DFT results

Cs2SnI6 [Fm-3m, cubic]
functional: DFT-PBEsol
lattice constant a: 11.56 Å
density: 4.931 g cm⁻³
average distance from each atom to its closest neighbor: 3.142 Å
average distance between Cs and its 12 nearest neighbours: 4.086 Å
experimental value: a = 11.653 Å (powder, diffraction)

Zr2CSn MAX phase [P63/mmc], Ga substituting for Sn, 12.5% Ga
functional: DFT (r2SCAN)
lattice constant a: 3.373 Å
unit-cell edge length c: 14.59 Å
mean dopant-site bond length (CN = 12): 3.220 Å
ΔV_atom/V_atom: -0.692 %

TaNb5P6 [Imm2, orthorhombic]
functional: DFT-PBE
lattice constant a: 3.341 Å
b-axis lattice constant: 10.04 Å
unit-cell edge length c: 11.42 Å
density: 7.209 g cm⁻³
average distance from each atom to its closest neighbor: 2.539 Å
separation of the closest pair of atoms: 2.539 Å

Zr3Ti2N5 [R-3m]
functional: DFT-PBE
lattice constant a: 3.166 Å
unit-cell edge length c: 38.52 Å

rhombohedral Bi
functional: DFT (r2SCAN)
lattice constant a: 4.535 Å
unit-cell edge length c: 12.36 Å
density: 9.458 g cm⁻³
average distance from each atom to its closest neighbor: 3.073 Å
separation of the closest pair of atoms: 3.073 Å
experimental value: a = 4.546, c = 11.86 Å (hex), density 9.75 g/cm³ (trigonal, 298 K)

Ti3CrN4 [P4/mmm]
functional: DFT (r2SCAN)
lattice constant a: 2.989 Å
unit-cell edge length c: 8.423 Å

PtMoSe3Te [P3m1, trigonal], Bi dopant on a Te site (BiTe), 1 in every 4 substituted
functional: rev-vdW-DF2
lattice constant a: 3.503 Å
unit-cell edge length c: 12.44 Å
mean dopant-site bond length (CN = 3): 2.877 Å
ΔV_atom/V_atom: -1.414 %

Nb2CN [Imm2]
functional: DFT (r2SCAN)
lattice constant a: 3.003 Å
b-axis lattice constant: 5.721 Å
unit-cell edge length c: 5.203 Å

InCu3O2 [R-3m]
functional: DFT-PBE
lattice constant a: 5.937 Å
unit-cell edge length c: 9.816 Å
density: 5.610 g cm⁻³
average distance from each atom to its closest neighbor: 1.974 Å
separation of the closest pair of atoms: 1.858 Å

HfTa3C4 [Pm-3m], P substituting for C (next to 2 Hf and 4 Ta), 1 in 16
functional: DFT (r2SCAN)
lattice constant a: 4.546 Å
mean dopant-site bond length (CN = 6): 2.424 Å
ΔV_atom/V_atom: 2.853 %

V2AlO4 [I41/amd]
functional: DFT-PBE
lattice constant a: 5.841 Å
unit-cell edge length c: 8.320 Å

HfTa2Nb2C5 [Imm2, orthorhombic]
functional: DFT-PBEsol
lattice constant a: 3.163 Å
b-axis lattice constant: 4.475 Å
unit-cell edge length c: 15.82 Å
density: 11.66 g cm⁻³
average distance from each atom to its closest neighbor: 2.221 Å
separation of the closest pair of atoms: 2.203 Å

FeSi-type RuSi [P2_13, cubic]
functional: DFT-PBEsol
lattice constant a: 4.690 Å
density: 8.316 g cm⁻³
average distance from each atom to its closest neighbor: 2.380 Å
separation of the closest pair of atoms: 2.380 Å
experimental value: a = 4.703 Å (FeSi type), density 8.25 g/cm³ (FeSi type)

WMoS4 [P-6m2], Nb substituting for Mo, under +2% of biaxial strain in the (0001) plane, 1 in 4
functional: PBE+D3(BJ)
lattice constant a: 3.213 Å
unit-cell edge length c: 11.93 Å
mean dopant-site bond length (CN = 6): 2.439 Å
ΔV_atom/V_atom: -0.807 %

Ca3AsSb [Pm-3m]
functional: DFT-PBEsol
lattice constant a: 5.424 Å
density: 3.298 g cm⁻³
average distance from each atom to its closest neighbor: 2.937 Å
average distance between As and its 6 nearest neighbours: 2.712 Å

YIn3N4 [Pm-3m], C substituting for N (next to 4 In and 2 Y), 1 in 16
functional: DFT (r2SCAN)
lattice constant a: 4.742 Å
mean dopant-site bond length (CN = 6): 2.376 Å
ΔV_atom/V_atom: 0.621 %